DFT results

We ran optB86b-vdW on CsBa2SnS4Cl (P21/c) and found that its formation energy per atom is -1.71 eV per atom. When zircon-type LuPO4 (I4_1/amd) is calculated with r²SCAN+D4, the bulk modulus is 166 GPa. Measurements on LuPO4 (I41/amd) find a bulk modulus of 169.3 GPa (Hill average of elastic constants measured by Brillouin scattering). When Ruddlesden-Popper Ba2ZrS4 is calculated with PBE0, the calculated smallest direct band-gap energy Eg,dir is 2.22 eV. We ran QSGW with the vertex on marcasite-type OsSb2 (single point on the r2SCAN geometry) and found that its calculated band gap Eg is 0.52 eV. Experimentally, it has an optical gap of 0.21 eV (at 298 K, by diffuse reflectance). When rock-salt CaS (Fm-3m) (single point on the r2SCAN geometry) is calculated with AFQMC, the crystal cohesive energy is 4.91 eV per atom. In experiments on it, the cohesive energy is 219.1 kcal/mol (rock salt). We ran revPBE on zinc-blende BP (F-43m) (remark: of the electrons alone, at long wavelengths) and found that its n is 3.03 and its birefringence magnitude is 0.000. In experiments on it, the refractive index is 3.34 (at 458 nm, 298 K, Brewster angle). We ran DFT (PBEsol) on CsLu7S11 (Cmce) and found that its mean atomic volume is 24.3 Å3/atom. Measurements on CsLu7S11 (Cmce) find a volume of 25.13 Å³/atom (293 K, diffraction). When langasite-type Ca3Ga3TaSi2O14 is calculated with vdW-DF3-opt2, the mean atomic volume is 12.4 Å3/atom. When it is measured, the volume is 12.34 Å³/atom (293 K, diffraction). When LiBaB9O15 (R-3c) is calculated with hybrid DFT (HSE06), the formation energy per atom is -2.65 eV per atom. When Ba5In4Te4S7 (Imm2) is calculated with HSE06+D3, the calculated smallest direct band-gap energy Eg,dir is 2.15 eV. Experiment gives it a band gap of 2.13 eV (optical absorption edge). We ran vdW-DF2 on Sr2Si5N8 (Pmn21) and found that its formation energy per atom is -1.15 eV per atom. When La5Si3 (I4/mcm) is calculated with r²SCAN+D3, the net spin moment is 0.11 Bohr magnetons per atom. We ran BLYP on zinc-blende InAs (F-43m) and found that its zone-center TO phonon frequency is 186 cm-1. In experiments on it, the zone-centre TO phonon is 6.57 THz (cubic). When CaCuP2O7 (P21/c) is calculated with r²SCAN0 (remark: in its own antiferromagnetic order), the net spin moment is 0.00 Bohr magnetons per atom. We ran DFT (LDA) on BiTaO4 (Pnna) and found that its static εr is 57.1. Measurements on BiTaO4 (phase not stated) find a static permittivity of 43.5 (ceramic, at microwave frequency). When BaAl4Se7 (Pc) is calculated with DFT (r2SCAN), the a is 7.696 Å, the unit-cell edge length b is 6.575 Å, the lattice constant c is 14.841 Å and the angle β between lattice vectors a and c is 121.03 degrees. When rock-salt RbI (lattice parameters and atomic positions from r2SCAN+rVV10) is calculated with RPA, the bulk modulus is 13 GPa. When it is measured, the bulk modulus is 10.6 GPa (300 K). When CaSiN2 (Pbca) is calculated with PBE+D3, the mean atomic volume is 12.0 Å3/atom. In experiments on it, the volume is 12.11 Å³/atom (150 K, diffraction). When scheelite-type LiGdF4 is calculated with vdW-DF2 (remark: in its own antiferromagnetic order), the net spin moment is 0.00 Bohr magnetons per atom. When monoclinic Ga2S3 (Cc) is calculated with r²SCAN, harmonic (remark: without LO-TO splitting), the highest Γ-point phonon frequency is 405 cm-1. Measurements on it find a highest zone-centre phonon of 411 cm⁻¹ (powder, infrared spectroscopy). We ran PBE0 on LiEuPSe4 (Ama2) (lattice parameters and atomic positions from r2SCAN+rVV10) and found that its calculated band gap Eg is 2.10 eV. Measurements on it find an optical gap of 2.0 eV (at an unstated temperature). We ran r²SCAN+D3 on FeBr2 (P-3m1) (remark: D3 may have made this false) and found that its formation energy per atom is -0.73 eV per atom. Experimentally, it has a formation enthalpy of -59.5 kcal/mol (298 K). We ran hybrid DFT (HSE06) on GaBr3 (P2_1/c) and found that its a is 9.505 Å, its unit-cell edge length b is 6.401 Å, its lattice constant c is 11.868 Å and its angle β between lattice vectors a and c is 108.34 degrees. When CsLu7Se11 (Cmce) is calculated with r²SCAN0, the mean atomic volume is 28.7 Å3/atom. In the lab, it shows a volume of 28.19 Å³/atom (293 K, diffraction). We ran r²SCAN+D3 on Li2PbGeS4 (I-42m) and found that its a is 6.491 Å and its lattice constant c is 7.770 Å. As measured, it has a = 6.522, c = 7.76 Å (tetragonal, 173 K). We ran PBEsol, harmonic, on the crystal relaxed again in that on pyrochlore La2Hf2O7 (Fd-3m) and found that its maximum Gamma-point phonon wavenumber with the LO-TO correction is 747 cm-1. We ran RPBE on rock-salt SnTe (Fm-3m) and found that its bulk modulus is 36 GPa. In experiments on it, the bulk modulus is 43.5 GPa (cubic, 300 K). When cubic NiS2 is calculated with r²SCAN+rVV10, the mean atomic volume is 15.2 Å3/atom. In the lab, it shows a volume of 15.24 Å³/atom (135 K, diffraction). We ran DFT (LDA) on C-type Gd2O3 and found that its spin contribution to the Gd magnetic moment is 6.76 μB. When SrBi2O6 (P-31m) is calculated with revPBE, the calculated smallest direct band-gap energy Eg,dir is 1.44 eV. When Tl2SnS3 (C2/m) (lattice parameters and atomic positions from r2SCAN+rVV10) is calculated with hybrid DFT (HSE06), the calculated smallest direct band-gap energy Eg,dir is 1.48 eV. In the lab, it shows a band gap of 1.44 eV (monoclinic). We ran BEEF-vdW on pyrophanite (MnTiO3) (R-3) and found that its mean atomic volume is 11.2 Å3/atom. Experimentally, it has a volume of 10.89 Å³/atom (diffraction).